Computed values

crystal; space group; case; functional; remark; result; experiment
Cr₂Si; P3̄m1; -; DFT (PBEsol); doubtful; "density of states within about 0.2 eV of the Fermi energy 0.863 states/eV per atom; spin polarisation in the vicinity of the Fermi level -28.82 %; largest atomic spin magnetic moment 1.329 Bohr magnetons"; -
NiAl (nickel monoaluminide); R3̄m; -; DFT (PBEsol); doubtful: it includes the strain energy of another functional's geometry; relative total energy (P213 phase taken as zero) 230.5 meV per atom; -
4H-silver; -; +2.4% (0001) biaxial strain; EAM (force field); -; "E(ε) − E(0) 9.613 meV per atom; average in-plane stress (tensile positive) 3.575 GPa"; -
HfZrSi4; Pmma; +1% biaxial strain in the (010) plane, other dimensions held; PET-OMAD-S (machine-learned potential); -; "E(ε) − E(0) 2.884 meV per atom; average in-plane stress (tensile positive) 2.822 GPa"; -
In₄PAs₃; Pmm2; +3.6% (001) biaxial strain; GFN1-xTB (tight binding); -; softest optical mode frequency at q = 0 (negative if unstable) 25.58 cm^-1; -
Cd₂SSe; R3m; [112̄0], [0001] shear strain component = +5.4%; r²SCAN+D4; -; hole effective mass (harmonic mean over directions) 0.305 m_e; -
WMo; Cmme; +1.6% biaxial strain in the (001) plane; DFT (PBEsol); without LO-TO splitting; maximum zone-center phonon frequency (no LO-TO splitting) 257 cm^-1; -
Pb₃SnS₂Te₂; P4/mmm; -; PET-OMat-S (machine-learned potential); without LO-TO splitting; maximum zone-center phonon frequency (no LO-TO splitting) 181 cm^-1; -
SnGe₁₃; Cm; -3% (010) biaxial strain; SevenNet-l3i5 (machine-learned potential); -; atomic volume 23.8 Å^3/atom; -
SnSi₅C₆; Cm; -; DFT (r2SCAN); -; hole effective mass (harmonic mean over directions) 0.524 m_e; -
WC-type tantalum nitride; -; -1.5% (0001) biaxial strain; DFT (PBEsol); -; "lattice parameter along the a axis 2.882 Å; c-axis lattice parameter 2.890 Å; ρ_calc 15.57 g/cm3; average nearest-neighbor distance 2.204 Å; smallest first-neighbour distance of tantalum 2.204 Å; d_max from Ta to its first coordination shell 2.204 Å"; "unstrained TaN (P-6m2): a = 2.934, c = 2.883 Å (powder XRD refinement); unstrained TaN (hexagonal): density = 14.34 g/cm³ (X-ray)"
geikielite (magnesium titanate); R3̄; -; DFT (PBEsol); -; "softest optical mode frequency at q = 0 (negative if unstable) 223.7 cm^-1; mean clamped-ion dielectric constant 4.744; directionally averaged long-wavelength refractive index 2.178; birefringence (ne − no) -0.301"; refractive index = 2.19 (geikielite (hexagonal), mean index)
TaNbRu₂; I4/mmm; pressurized to 5 GPa; DFT-LDA; -; "density of states within about 0.2 eV of the Fermi energy 1.081 states/eV per atom; average band velocity magnitude at EF 4.163 10⁵ m/s"; -
Mn₃GaN (manganese gallium nitride); Pm3̄m; +1% (001) biaxial strain; DFT (PBE); -; "density of states within about 0.2 eV of the Fermi energy 0.743 states/eV per atom; spin polarisation in the vicinity of the Fermi level -29.22 %; largest atomic spin magnetic moment 1.066 Bohr magnetons; E(ε) − E(0) 3.345 meV per atom; average in-plane stress (tensile positive) 4.773 GPa"; unstrained Mn3GaN (cubic, Pm-3m): ordered moment = 2.34 μB (for Mn, 4.2 K)
SnSi7; P-43m; +1% biaxial strain in the (001) plane, other dimensions held; MACE-MPA-0 (machine-learned potential); without LO-TO splitting; maximum zone-center phonon frequency (no LO-TO splitting) 411 cm^-1; -
Al₄P₃As; Amm2; -1% (001) biaxial strain; GFN1-xTB (tight binding); -; "E(ε) − E(0) 1.341 meV per atom; average in-plane stress (tensile positive) -1.015 GPa"; -
NaTiNBr; R3m; -; revPBE; -; net magnetization 0.25 μB/atom; -
CsTi2P2; I4/mmm; -; PET-OMat-S (machine-learned potential); -; "shear modulus (VRH average) 15.13 GPa; VRH Young's modulus 38.98 GPa; elastic tensor component C11 65.82 GPa; elastic tensor component C12 39.29 GPa; elastic tensor component C13 8.47 GPa; elastic tensor component C33 46.58 GPa"; -
Mn₃Ni₃SbP₂; P6̄; -1.2% (0001) biaxial strain; MACE-MPA-0 (machine-learned potential); -; atomic volume 12.7 Å^3/atom; -
CoAgCu; Imm2; -; DFT-LDA; doubtful: the average over energy may be far from the value at the Fermi level itself, and can even change the other way; density of states within about 0.2 eV of the Fermi energy 1.408 states/eV per atom; -
Zn₅S₃Se₂; R3m; -; DFT (PBE); -; atomic volume 21.5 Å^3/atom; -
Fe₂GaAs; P2₁; -1% (001) biaxial strain; optB88-vdW; -; density of states within about 0.2 eV of the Fermi energy 0.999 states/eV per atom; -
LaTiTaNbO₈; P2; -; DFT (PBEsol); -; atomic volume 12.4 Å^3/atom; -
Ga₅P₂As₃; I4̄m2; +0.5% uniaxial strain parallel to [100]; DFT (PBE); -; calculated band-gap energy 0.62 eV; unstrained GaAs0.6P0.4 (alloy, F-43m): band gap = 1.91 eV (300 K)
SnGeCO; P3m1; -; DFT (PBE); doubtful; density of states within about 0.2 eV of the Fermi energy 0.061 states/eV per atom; -
AuFe; R-3m; -; DFT-LDA; -; net magnetization 1.40 μB/atom; -
MgGeO2; P4/nmm; -; vdW-DF-cx; without LO-TO splitting; maximum zone-center phonon frequency (no LO-TO splitting) 723 cm^-1; -
VBN₂; P6̄m2; -; rVV10; "not the ground state; doubtful"; c-axis lattice parameter 6.264 Å; -
SnGe₂S₃; Cm; -; DFT (PBEsol); doubtful: it relaxed to a cell whose proportions differ from the given one's by over 8%; bulk modulus K 43 GPa; -
orthorhombic tridymite (SiO2); C2221; +1.5% uniaxial strain along [010]; HSE06+D3(BJ)-ATM; -; calculated band-gap energy 7.34 eV; unstrained SiO2 (phase not stated): band gap = 9.0 eV (indirect)
PtPd₃Ni₂Si₃; Amm2; +2% uniaxial strain parallel to [100]; DFT (PBEsol); -; atomic volume 13.0 Å^3/atom; -
CdHgSe₂; R3m; -; DFT-LDA; -; atomic volume 27.8 Å^3/atom; -